Simulation summary

## RuNi3Zn2Ca4 (space group Cm, No. 8)
DFT-r2SCAN results
atomic volume: 19 Å³/atom

## Cd3MgSTe3 (space group P3m1, No. 156)
DFT-HSE06 results
atomic volume: 32 Å³/atom

## Cu3Ni (space group Pmmm, No. 47)
DFT-HSE06 results
atomic volume: 12 Å³/atom

## Ga2CrSe4 (space group P-3m1, No. 164)
rVV10 results
atomic volume: 24 Å³/atom

## zincblende cadmium(II) selenide, uniaxial [110] strain of +2%
Stillinger-Weber (force field) results
atomic volume: 28 Å³/atom
experiment: unstrained CdSe (P63mc): volume 28.05 Å³/atom (diffraction)

## Hf4PdCu (space group P4/mmm)
DFT-r2SCAN results
atomic volume: 19 Å³/atom

## ScRhPt2 (space group P4/mmm), -2% uniaxial strain along [100]
DFT-r2SCAN results
atomic volume: 15 Å³/atom

## GeSi5 (space group C2/m, No. 12)
DFT-r2SCAN results
atomic volume: 21 Å³/atom

## Cu2BaAs2 (space group P4/nmm, No. 129)
DFT-PBEsol results
atomic volume: 19 Å³/atom

## AuCuPd8 (space group Cmmm, No. 65)
DFT-PBEsol results
atomic volume: 15 Å³/atom

## TaZrScO6 (space group P4_2nm, No. 102), ε_biax = -2.4% in the (001) plane
MACE-MPA-0+D3(BJ) (machine-learned potential) results
atomic volume: 12 Å³/atom

## CaCd3 (space group Pm-3m)
DFT-r2SCAN results
atomic volume: 25 Å³/atom

## HfSnO4 (space group C2/m)
r2SCAN+D3(BJ) results
atomic volume: 14 Å³/atom

## PdRbCsH4 (space group Pmmm, No. 47)
DFT-PBEsol results
atomic volume: 22 Å³/atom

## Si3Ge2Sn (space group I-4m2, No. 119), pressure: 2 GPa
r2SCAN+rVV10 results
atomic volume: 22 Å³/atom

## Ca4BiSe2I (space group I4/mmm)
DFT (LDA) results
atomic volume: 28 Å³/atom